{"compound": "TiWMoSi6", "space_group": "Fmm2", "method": "MACE-MPA-0 (machine-learned potential)", "shear modulus (Hill average) [GPa]": 157.1, "Young's modulus (Hill average) [GPa]": 381.3}
{"compound": "VPtS4", "space_group": "C2/m", "system": "using the VPtSe4 cell parameters", "method": "vdW-DF2", "net magnetic moment [μB per atom]": 0.19}
{"compound": "Tl2Cr3VO8", "space_group": "R-3m", "method": "PBE+U", "volume [Å³ per atom]": 13.0}
{"compound": "ordered Ge0.5Sn2.5N4", "space_group": "Pm", "method": "PBE", "mean distance from the Sn site to its 4 nearest neighbours [Å]": 2.056}
{"compound": "SnSb2Te4", "system": "isolated sheet", "method": "LDA", "remark": "without LO-TO splitting", "highest zone-center phonon frequency [cm⁻¹]": 173}
{"compound": "W3SnSe5Te3", "space_group": "Pm", "system": "uniaxially strained by -3% along [010]", "method": "PBE+D3(BJ)", "volume [Å³ per atom]": 22.7}
{"compound": "hcp Cd", "space_group": "P63/mmc", "system": "under biaxial strain of -1.5% in the (10-10) plane", "method": "revPBE+D3(BJ)", "density of states within about 0.2 eV of the Fermi level [states/eV per atom]": 0.232, "mean Fermi velocity [10⁵ m/s]": 13.65}
{"compound": "Ba2IrO4", "space_group": "I4/mmm", "system": "uniaxially strained by +3% along [100]", "observed": "Ba2IrO4 (I4/mmm): band gap 0.11 eV (film, 295 K, optical absorption edge)", "method": "LDA", "computed band gap [eV]": 0.00}
{"compound": "AlYO3", "space_group": "P3m1", "system": "under biaxial strain of +2% in the (0001) plane", "observed": "unstrained AlYO3 (P63/mmc): volume 12.34 Å³/atom (diffraction)", "method": "PET-OMat-S (machine-learned potential)", "volume [Å³ per atom]": 12.7}
{"compound": "Pd", "space_group": "Fm-3m", "observed": "shear modulus 43.6 GPa (fcc, 298 K, annealed), Young's modulus 112 GPa, C11 234 GPa, C12 176 GPa (fcc, 298 K)", "method": "r2SCAN", "density of states within about 0.2 eV of the Fermi level [states/eV per atom]": 2.060, "mean Fermi velocity [10⁵ m/s]": 2.914, "shear modulus (Hill average) [GPa]": 40.88, "Young's modulus (Hill average) [GPa]": 114.2, "elastic constant C11 [GPa]": 214.0, "elastic constant C12 [GPa]": 171.5}
{"compound": "K2PbBr6", "space_group": "P4/mnc", "method": "PBE+D3(BJ)", "remark": "doubtful: it includes the strain energy of another functional's geometry", "formation energy [eV per atom]": -1.34}
{"compound": "GeSi2N4", "space_group": "P21/m", "system": "uniaxially strained by +1% along [010]", "method": "PBE+D3(BJ)", "computed band gap [eV]": 3.71}
{"compound": "NaSbSeTe", "space_group": "P3m1", "method": "PET-OMat-S (machine-learned potential)", "remark": "doubtful: it relaxed to a cell whose proportions differ from the given one's by over 8%", "volume [Å³ per atom]": 37.4}
{"compound": "SnGe", "space_group": "P63mc", "system": "+0.8% uniaxial strain along [11-20]", "method": "PBE", "energy relative to the unstrained cell [meV/atom]": 0.443, "uniaxial stress, positive in tension [GPa]": 0.610}
{"compound": "hcp Ni", "space_group": "P63/mmc", "observed": "Ni (fcc, Fm-3m): ordered moment 0.6 μB (for Ni, 0 K, neutron diffraction)", "method": "LDA", "density of states within about 0.2 eV of the Fermi level [states/eV per atom]": 1.972, "spin polarisation near the Fermi level [%]": -82.27, "largest spin moment on one atom [μB]": 0.665}
{"compound": "ZrTa7Si8", "space_group": "Pmmm", "method": "LDA", "remark": "doubtful: it includes the strain energy of another functional's geometry", "formation energy [eV per atom]": -0.32}
{"compound": "CaHgF4", "space_group": "Cmmm", "method": "PBE", "remark": "doubtful; without LO-TO splitting", "highest zone-center phonon frequency [cm⁻¹]": 420}
{"compound": "Gd2Rh5B4", "space_group": "Fmmm", "method": "PBE+U", "net magnetic moment [μB per atom]": 1.33}
{"compound": "B3N2P", "space_group": "Imm2", "system": "uniaxially strained by +0.8% along [100]", "method": "GFN1-xTB (tight binding)", "energy relative to the unstrained cell [meV/atom]": 0.822, "uniaxial stress, positive in tension [GPa]": 4.201}
{"compound": "Sn2SiC", "space_group": "R3m", "system": "at 6 GPa", "method": "rev-vdW-DF2", "density of states within about 0.2 eV of the Fermi level [states/eV per atom]": 0.356, "mean Fermi velocity [10⁵ m/s]": 7.884}
{"compound": "TiAgAl2", "space_group": "P4/mmm", "system": "at 4.5 GPa", "method": "EAM (force field)", "remark": "doubtful: it relaxed to a cell whose proportions differ from the given one's by over 8%; without LO-TO splitting", "highest zone-center phonon frequency [cm⁻¹]": 302}
{"compound": "ordered In0.5Ga0.5Sb", "space_group": "P3m1", "system": "under +1.5% shear between [11-20] and [1-100]", "method": "LDA", "remark": "without LO-TO splitting", "highest zone-center phonon frequency [cm⁻¹]": 215}
{"compound": "Au2Bi", "space_group": "Fd-3m", "observed": "volume 20.87 Å³/atom (diffraction)", "method": "PBEsol", "volume [Å³ per atom]": 20.9}
{"compound": "delafossite PdCoO2", "space_group": "R-3m", "system": "-1.2% uniaxial strain along [11-20]", "method": "PBE", "mean transverse strain [%]": 0.311}
{"compound": "Li3AsO4", "space_group": "Pmn21", "system": "+2.4% uniaxial strain along [001]", "method": "LDA", "mean electron effective mass [electron masses]": 0.60}
{"compound": "Sc5InN6", "space_group": "P2/m", "system": "under biaxial strain of +0.8% in the (001) plane", "method": "WC", "hole mass (harmonic mean over directions) [m_e]": 0.420}
{"compound": "NiCu2Al2", "space_group": "R3m", "method": "PBEsol", "computed band gap [eV]": 0.00}
{"compound": "Al4AsSb3", "space_group": "I-42m", "system": "-1.2% biaxial strain in the (001) plane", "method": "PBE0@PBE", "computed band gap [eV]": 2.22}
{"compound": "ordered In0.5Sc0.5N", "space_group": "C2/m", "method": "revPBE", "formation energy [eV per atom]": -0.61}
{"compound": "La2Bi", "space_group": "I4/mmm", "method": "PBEsol", "lattice constant a [Å]": 4.624, "lattice constant c [Å]": 18.33, "density [g/cm³]": 8.249, "mean distance to the nearest neighbour [Å]": 3.322, "shortest distance from Bi to its first shell of neighbours [Å]": 3.348, "longest distance from Bi to its first shell of neighbours [Å]": 3.429}
{"compound": "Nb5S4", "space_group": "I4/m", "method": "PBEsol", "density of states within about 0.2 eV of the Fermi level [states/eV per atom]": 0.514}
{"compound": "NbP", "space_group": "P-6m2", "system": "under biaxial strain of -1.5% in the (0001) plane", "method": "WC", "density of states within about 0.2 eV of the Fermi level [states/eV per atom]": 0.213, "mean Fermi velocity [10⁵ m/s]": 3.144}